r²SCAN+rVV10 shifted to the HSE06 gap run on RbLiPbCl4 [P21/m] finished: refractive index at long wavelengths = 1.83, electronic permittivity = 3.36, refractive index at 589 nm = 1.88, birefringence at long wavelengths = 0.066, birefringence at 589 nm = 0.070, Abbe number = 27
r²SCAN+U+rVV10 run on SrPbMnBr6 [P-31c] finished: distance to the next valence band of its spin = 0.20 eV
r²SCAN+rVV10 run on BiKrF7 [P21/c] finished: electron density of states mass = 3.6 m_e, effective density of conduction states at 300 K = 1.7e+20 per cm³, distance to the next conduction band = 0.00 eV, hole mass = 15 m_e, hole density of states mass = 15 m_e, effective density of valence states at 300 K = 1.5e+21 per cm³
r2SCAN run on Mg6Rh5Bi [Immm] finished: absorption of a small sphere in water (400 to 700 nm) = 24 μm²/μm³, absorption of a small sphere in water (700 to 1350 nm) = 4.1 μm²/μm³
r²SCAN+rVV10 run on C10H12CdN4O4 [P-1] finished: volume = 10.1 Å³/atom; vs experimental value: volume 10.88 Å³/atom (298 K, diffraction)
r2SCAN run on NiRh [C2/m] finished: volume = 12.4 Å³/atom
r²SCAN+U+rVV10 run on MnHgBr3 [C2/m] finished: mean spins with what they induce (Mn) = 5 μB
r²SCAN+rVV10 run on Bi2Au2SrBa [P-3m1] finished: electrons per atom (filled shells, Ba 5p) = 6.0, band centre from the Fermi level (filled shells, Ba 5p) = -14.26 eV, electrons per atom (filled shells, Au 5d) = 9.8, band centre from the Fermi level (filled shells, Au 5d) = -4.83 eV, electrons per atom (filled shells, Bi 6s) = 1.8, band centre from the Fermi level (filled shells, Bi 6s) = -11.35 eV